the gallium aluminum phosphide Ga<sub>4</sub>AlP<sub>5</sub> (space group I-4m2, no. 119) was studied in r2SCAN, where its lattice parameter a equals 3.860 Å, its lattice parameter c equals 27.23 Å, its calculated density equals 3.772 g cm⁻³, its average nearest-neighbor distance equals 2.361 Å, its distance from phosphorus to the closest atom in its first coordination shell equals 2.360 Å and its longest P–neighbour distance in the first coordination sphere equals 2.365 Å.

Within MACE-MPA-0 (machine-learned potential), the gadolinium cobalt telluride Gd<sub>6</sub>CoTe<sub>2</sub> (space group P-62m, no. 189) is found to have a second-order elastic constant C<sub>44</sub> of 34.20 GPa, a Poisson's ratio (Hill) of 0.294, a polycrystalline P-wave velocity of 3.361 km s⁻¹, a transverse sound velocity v<sub>t</sub> of the polycrystalline aggregate of 1.815 km s⁻¹ and a Debye temperature derived from elastic moduli of 200.9 K.

Within PBEsol, the Ni-Al compound Ni<sub>3</sub>Al (space group Cmmm, no. 65) is found to have a transverse sound velocity v<sub>t</sub> of the polycrystalline aggregate of 3.152 km s⁻¹ and a Debye temperature derived from elastic moduli of 473.8 K. Experimentally, Ni3Al (Pm-3m) has a Debye temperature of 462 K (from elastic constants, from measured elastic moduli).

the Fe-Co-Pd compound FeCo<sub>5</sub>Pd (space group R3m, no. 160) (-1.6% uniaxial strain along [11-20]) was studied in PET-OMat-S (machine-learned potential), where its mean atomic volume equals 11.7 Å3/atom.

Within vdW-DF, the nickel silver oxide NiAg<sub>3</sub>O<sub>6</sub> (space group Cmmm, no. 65) is found to have a mean atomic volume of 13.6 Å3/atom.

the titanium silicide TiSi (space group Cmmm, no. 65) (+1% uniaxial strain along [001]) was studied in r2SCAN, where its mean atomic volume equals 14.4 Å3/atom.

Within PET-MAD-S 1.6 (machine-learned potential), the Au-Sn compound AuSn (space group R-3m, no. 166) is found to have an incompressibility of 66 GPa.

the niobium boride Nb<sub>5</sub>B<sub>6</sub> (space group Cmmm, no. 65) (+1% biaxial strain in the (001) plane) was studied in r2SCAN, where its lattice parameter a equals 3.186 Å, its b-axis length equals 23.02 Å, its lattice parameter c equals 3.283 Å, its calculated density equals 7.304 g cm⁻³, its average nearest-neighbor distance equals 2.110 Å and its distance from niobium to the closest atom in its first coordination shell equals 2.375 Å.

the Nb-Au compound NbAu (space group P4/mmm, no. 123) was studied in HSE06, where its mean atomic volume equals 17.3 Å3/atom.

the Lu-V compound LuV<sub>2</sub> (space group P6/mmm, no. 191) was studied in r2SCAN, where its incompressibility equals 112 GPa.

the lithium magnesium iron oxide LiMgFeO<sub>3</sub> (space group Imm2, no. 44) was studied in SCAN, where its magnetic moment equals 0.00 Bohr magnetons per atom.

LiAlW2O8 (space group P-3m1) was studied in r2SCAN, where its strong-absorption onset (α = 10 μm⁻¹) equals 5.093 eV, its R at 589 nm equals 11.71 %, its refractive index at a wavelength of 589 nm equals 2.040, its extinction coefficient at 589 nm equals 0.000, its refractive index at a wavelength of 193 nm equals 1.878 and its extinction coefficient at 193 nm equals 0.945.

Within r2SCAN, rhombohedral Cs₂InBiI₆ (space group R3, No. 146) is found to have an average electron effective mass of 0.13 mₑ.

Within r2SCAN, the Mg-In-Hf-Co compound Mg<sub>3</sub>InHf<sub>4</sub>Co<sub>6</sub> (space group Pm, no. 6) is found to have a formation energy per atom of 0.02 eV per atom.

Sr<sub>3</sub>Zn<sub>6</sub>Al<sub>3</sub>PbGe<sub>2</sub> (space group Fmm2, no. 42) was studied in PET-OMat-S (machine-learned potential), where its Voigt–Reuss–Hill shear modulus equals 27.47 GPa, its Young's modulus (Voigt–Reuss–Hill average) equals 69.16 GPa, its Poisson's ratio (Hill) equals 0.259, its polycrystalline P-wave velocity equals 3.931 km s⁻¹, its transverse sound velocity v<sub>t</sub> of the polycrystalline aggregate equals 2.243 km s⁻¹ and its Debye temperature derived from elastic moduli equals 264.6 K.

Within BEEF-vdW, AgCu2Sn4 (space group C2/m) (on the lattice of NiCu2Sn4) is found to have a density of electronic states g(E) within roughly 0.2 eV on either side of the Fermi level of 0.345 states/eV per atom.

CaGa2Sb (space group P4/mmm) was studied in optPBE-vdW (remark: without LO-TO splitting), where its highest Γ-point phonon frequency equals 189 cm^-1.

HSbTe<sub>2</sub> (space group C2/m, no. 12) was studied in PET-OMat-S+D3(BJ) (machine-learned potential) (remark: without LO-TO splitting), where its highest Γ-point phonon frequency equals 1915 cm^-1.

Within r2SCAN, zinc-blende GaN (space group F-43m) is found to have a hole effective mass (harmonic mean over directions) of 0.377 mₑ. In the lab, GaN (P63mc) shows a hole mass of 0.6 m_e (density-of-states).

W3Ta2NbAl2 (space group Pm) was studied in optPBE-vdW, where its formation energy per atom equals -0.11 eV per atom.

Within BLYP, TlTe (space group I4/mcm) (on the lattice of TlSe) (remark: without LO-TO splitting) is found to have a highest Γ-point phonon frequency of 145 cm^-1.

Within PBEsol, RbBrI6 (space group R-3m) is found to have a calculated density of 4.192 g cm⁻³, an average nearest-neighbor distance of 2.923 Å, a lattice parameter a of 11.74 Å, a lattice parameter c of 9.227 Å and a mean bond length between the Rb site and its 6 nearest neighbours of 3.576 Å.

Pb<sub>4</sub>GeTe<sub>5</sub> (space group I4, no. 79) was studied in optB88-vdW, where its average electron effective mass equals 0.27 mₑ.

SnSi<sub>5</sub>N<sub>8</sub> (space group F-43m, no. 216) was studied in SevenNet-0+D3(BJ) (machine-learned potential), where its empirically estimated Vickers hardness equals 21.94 GPa, its polycrystalline P-wave velocity equals 10.26 km s⁻¹, its transverse sound velocity v<sub>t</sub> of the polycrystalline aggregate equals 5.525 km s⁻¹ and its Debye temperature derived from elastic moduli equals 874.8 K.

Within r2SCAN, the lead indium tin oxide PbIn<sub>2</sub>SnO<sub>6</sub> (space group R-3, no. 148) (at 6 GPa) is found to have an average electron effective mass of 0.31 mₑ.

the Y-Cu-Al compound Y<sub>2</sub>Cu<sub>3</sub>Al (space group R-3m, no. 166) was studied in optPBE-vdW, where its formation energy per atom equals -0.32 eV per atom.

the lithium niobium oxide LiNbO<sub>3</sub> (space group R-3c, no. 167) (on the lattice of LiUO3) was studied in PBEsol, where its average nearest-neighbor distance equals 2.093 Å and its mean bond length between the Nb site and its 6 nearest neighbours equals 2.048 Å.

Within PET-OMat-S (machine-learned potential), the iron iridium silicide Fe<sub>6</sub>IrSi (space group R-3m, no. 166) is found to have a second-order elastic constant C<sub>44</sub> of 61.79 GPa, a Poisson's ratio (Hill) of 0.293, a polycrystalline P-wave velocity of 5.099 km s⁻¹, a transverse sound velocity v<sub>t</sub> of the polycrystalline aggregate of 2.761 km s⁻¹ and a Debye temperature derived from elastic moduli of 402.3 K.

Within PBEsol, SrVAlS4 (space group P4/nbm) (remark: without LO-TO splitting) is found to have a highest Γ-point phonon frequency of 479 cm^-1.

Within r2SCAN+D3(BJ), the titanium zirconium selenide Ti<sub>4</sub>ZrSe<sub>10</sub> (space group P-3m1, no. 164) is found to have a mean atomic volume of 22.5 Å3/atom.

Within DD-RSH-CAM, the sodium niobium oxide NaNbO<sub>3</sub> (space group P4mm, no. 99) is found to have a calculated minimum direct band gap of 5.074 eV. Experimentally, NaNbO3 (Pbcm) has a smallest direct gap of 4.45 eV (295 K, spectroscopic ellipsometry).

Mg3Sc2Co2 (space group C2/m) (-1.6% uniaxial strain along [001]) was studied in r2SCAN, where its mean atomic volume equals 18.3 Å3/atom.